Calculated properties

PBEsol predicts that Ca3MgCu2 (P4/mmm) (-0.5% biaxial strain in the (100) plane) (remark: without LO-TO splitting) has a top optical phonon of 212 cm-1.
rVV10 predicts that HfSn4Se9Te (P3m1, No. 156) (with the lattice vectors of HfPt4Se9Te) (remark: without LO-TO splitting) has a top optical phonon of 245 cm-1.
r²SCAN gives Hg2SnSiAs4 (I-4) (+1% biaxial strain in the (001) plane) (remark: without LO-TO splitting) a top optical phonon of 358 cm-1.
PBEsol predicts that Co2AuSi2 (P4/mbm) (remark: without LO-TO splitting) has a top optical phonon of 414 cm-1.
rev-vdW-DF2 gives HfSnSSe3 (P3m1, No. 156) (remark: without LO-TO splitting) a top optical phonon of 311 cm-1.
r²SCAN gives YZrZn4 (F-43m, No. 216) (remark: without LO-TO splitting) a top optical phonon of 233 cm-1.
r²SCAN gives Cu2SiS3 (Cmc2_1, No. 36) (+2% [100] uniaxial strain, lateral dimensions fixed) (remark: without LO-TO splitting) a top optical phonon of 540 cm-1.
r²SCAN+D3(BJ) predicts that CH5NO2 (Pc) (at 1 GPa) (remark: without LO-TO splitting) has a top optical phonon of 3269 cm-1.
r²SCAN predicts that TlSe-type TlInTe2 (I4/mcm, No. 140) (remark: without LO-TO splitting) has a top optical phonon of 186 cm-1.
MACE-MPA-0 (machine-learned potential) gives LaCoSi (I41md) (remark: without LO-TO splitting) a top optical phonon of 295 cm-1.
optB88-vdW gives Cu3Ga (Pm-3m, No. 221) (remark: without LO-TO splitting) a top optical phonon of 215 cm-1.
r²SCAN predicts that Sc2HfO2 (Immm, No. 71) (with the lattice vectors of Sc2HfN2) (remark: without LO-TO splitting) has a top optical phonon of 430 cm-1.
PBEsol gives Y2Pt2Cu (Immm, No. 71) (remark: without LO-TO splitting) a top optical phonon of 225 cm-1.
PBEsol predicts that GaTaSe4 (P2/c) (remark: without LO-TO splitting) has a top optical phonon of 268 cm-1.
r²SCAN predicts that Bi2SiO5 (Cmc2_1, No. 36) (under +1.2% shear between [001] and [010]) (remark: without LO-TO splitting) has a top optical phonon of 1033 cm-1.
Measurements on GaTe (P63/mmc) find a highest zone-centre phonon of 287 cm⁻¹ (by Raman spectroscopy, on a film). rVV10 gives hexagonal GaTe (-2.4% axial strain in the [1-100] direction) (remark: without LO-TO splitting) a top optical phonon of 268 cm-1.